First-principles data

Calculations on anatase hafnium oxide (I41/amd, #141) (biaxially strained by -0.5% in the (001) plane) with TPSS yield a computed largest energy gap near the Fermi level of 4.659 eV and a computed E_gap (HOMO-LUMO) of 4.659 eV. Experiment gives unstrained HfO2 (phase not stated) a band gap of 5.9 eV. With DFT (r2SCAN), we obtain for a sheet of In2TeS a mean distance to the closest neighbouring atom of 2.636 Å, a vertical distance between the top and bottom atoms of 5.892 Å, a lattice constant a of 4.118 Å, a b of 21.19 Å and an average nearest-neighbor distance around S (CN = 3) of 2.558 Å. Calculations on ordered Zr0.5Ti0.5Si2 (Pmmn, #59) with DFT (LDA) yield a volume per atom of 14.9 Å^3/atom. Calculations on Ge2BiSbTe5 (Cm, #8) with DFT (PBEsol) (remark: without LO-TO splitting) yield a maximum zone-center phonon frequency (no LO-TO splitting) of 159 1/cm. Calculations on an isolated sheet of Sn2GeS5Se with revPBE (remark: doubtful) yield an IP of 6.41 eV. Calculations on the (010) surface of Ta2AsP (Imm2) (6.8 Å film) with CHGNet 0.3.0 (machine-learned potential) yield a surface energy σ of 1.37 J m-2. With MACE-MPA-0+D3(BJ) (machine-learned potential), we obtain for PbSnI6 (R3, #146) a VRH shear modulus G of 4.68 GPa, a VRH Young's modulus of 12.43 GPa, a single-crystal elastic constant C11 of 18.93 GPa, a single-crystal elastic constant C12 of 7.87 GPa, a single-crystal elastic constant C13 of 8.76 GPa and a single-crystal elastic constant C33 of 19.08 GPa. Calculations on the (010) surface plane of TlTaS3 (Pnma, #62) (3.5 Å thick film) with LAK yield a computed minimum direct energy gap of 1.689 eV. In the lab, bulk TlTaS3 (chain structure of edge-sharing double octahedra, Pnma) shows a band gap of 0.78 eV (powder, optical measurement). Calculations on the (010) surface plane of LaAu (Cmcm, #63) (5.7 Å thick film) with DFT (PBEsol) yield an electronic density of states near the Fermi level (within about 0.2 eV) of 1.141 states/eV per atom. With DFT (PBEsol), we obtain for an isolated sheet of BiSbS3 a lattice constant a of 3.920 Å, a b of 6.878 Å, a mean distance to the closest neighbouring atom of 2.652 Å, a vertical distance between the top and bottom atoms of 6.528 Å and an average nearest-neighbor distance around Sb (CN = 3) of 2.585 Å. Calculations on the (111) surface plane of fcc copper (16.8 Å thick film) with PBE+D3 yield an electronic density of states near the Fermi level (within about 0.2 eV) of 0.310 states/eV per atom. With DFT (PBEsol), we obtain for KRbAgAlF6 (F-43m) an average electron effective mass of 0.53 m_e. With PBE+D3(BJ), we obtain for Cd3Te2Se (Cm, #8) an E_form of -0.40 eV atom⁻¹. With DFT (PBEsol), we obtain for a neutral nitrogen vacancy (next to 6 Mo) in NbMo3N4 (P-6m2, #187) (supercell of 32 atoms) an average outward displacement of the defect's nearest neighbors of 0.003 Å and a largest displacement of a host atom of 0.072 Å. Calculations on HfZrTiN3 (Imm2) with SevenNet-0 (machine-learned potential) yield an E_form of -1.76 eV atom⁻¹. Calculations on Sn substituting for Bi in a sheet of BiSbSeTe2 (1 in 4) with DFT (r2SCAN) yield a WF of 4.95 eV. With rev-vdW-DF2, we obtain for antimony incorporated on the germanium sublattice in ordered WGe0.5Si1.5 (P2/m, #10) (1 of 4 replaced) an electronic density of states near the Fermi level (within about 0.4 eV) of 0.191 states/eV per atom. With PBE+D3(BJ), we obtain for MoReS4 (Pm, #6) a mean interlayer distance of 6.013 Å. Calculations on the (001) surface plane of rutile-type silica (4.0 Å thick film) with DFT (LDA) yield a computed minimum direct energy gap of 2.376 eV. Experimentally, bulk SiO2 (P42/mnm) has an optical gap of 8.75 eV (single crystal, 290 K, optical absorption threshold). With DFT (PBEsol), we obtain for Sc3Ga5BAl3N12 (P31m, #157) an E_form of -1.02 eV atom⁻¹. With DFT (PBE), we obtain for Ba2InBi (Amm2) an electronic density of states near the Fermi level (within about 0.2 eV) of 0.640 states/eV per atom, a mean carrier speed at the Fermi energy of 3.075 10⁵ m/s, a VRH shear modulus G of 13.39 GPa, a VRH Young's modulus of 34.08 GPa, a Hill-averaged Poisson ratio of 0.273 and an isotropic aggregate V_P of 2.694 km s⁻¹. Calculations on the (100) surface of PtNiGe2 (Pmn21) (7.2 Å film) with DFT (PBE) (remark: doubtful: it includes the strain energy of another functional's geometry) yield a surface energy σ of 1.21 J m-2. Calculations on the (10-10) surface plane of ordered Hf0.5Ti0.5N (P-3m1, #164) (10.5 Å thick film) with DFT (PBEsol) yield a mean distance to the closest neighbouring atom of 2.131 Å, a slab thickness d between the centres of the outermost atoms of 9.135 Å and a minimum atomic pair distance r_min of 2.052 Å. Calculations on InScO3 (R3c, #161) with revPBE yield a computed bandgap of 2.79 eV. With PET-OMAD-S+D3(BJ) (machine-learned potential), we obtain for phosphorus incorporated on the tellurium sublattice in ordered HgTe0.75S0.25 (P-43m, #215) (1 of 12 replaced) an energy of substitution of 0.70 eV. Calculations on the (110) surface plane of Ru2Pt (C2/m, #12) (7.8 Å thick film) with DFT (PBEsol) yield a mean distance to the closest neighbouring atom of 2.540 Å, a slab thickness d between the centres of the outermost atoms of 6.697 Å and a minimum atomic pair distance r_min of 2.443 Å. Calculations on In2Al3P2As3 (R3m, #160) with DFT (PBEsol) yield a lowest zone-center optical phonon frequency (negative if imaginary) of 36.19 1/cm. Calculations on a neutral As vacancy (site 3 of 6) in ScBAs2 (Cm) (36-atom cell) with DFT (PBE) yield an electronic density of states near the Fermi level (within about 0.4 eV) of 0.344 states/eV per atom. With RPBE, we obtain for Rb2CdHgF6 (Fm-3m, #225) a Debye characteristic temperature from elastic data of 242.2 K. With DFT (PBEsol), we obtain for phosphorus incorporated on the oxygen sublattice in rutile ruthenium dioxide (1 of 16 replaced) an energy of substitution of 3.50 eV. Calculations on pyrargyrite (silver thioantimonite) with DFT (PBEsol) yield a lattice constant a of 10.64 Å and a lattice parameter c of 9.119 Å. Experimentally, Ag3SbS3 (R3c) has a = 11.02, c = 8.73 Å (pyrargyrite). Calculations on a neutral indium vacancy in Cu2InScO4 (P-3m1, #164) (supercell of 32 atoms) with DFT (PBEsol) yield a computed largest energy gap near the Fermi level of 1.560 eV and a computed E_gap (HOMO-LUMO) of 0.000 eV.